With PBE0, we obtain for antifluorite lithium oxide a theoretical largest energy gap near the Fermi level of 7.392 eV and a theoretical highest occupied to lowest unoccupied eigenvalue gap of 7.392 eV. Experimentally, it has an optical gap of 6.6 eV (optical absorption). Calculations on hexagonal Zr$_6$CuBi$_2$ (space group #189) with SCAN yield a N(E) within ~0.4 eV of E$_F$ of 0.734 states/eV per atom.